First-principles data

Zn3VN3 in P63/mmc; GGA-PBEsol; atomic volume 11.8 Å³/atom
VO in R-3m; GGA-PBE; atomic volume 9.7 Å³/atom [lab value: VO (Fm-3m): volume 8.74 Å³/atom (diffraction)]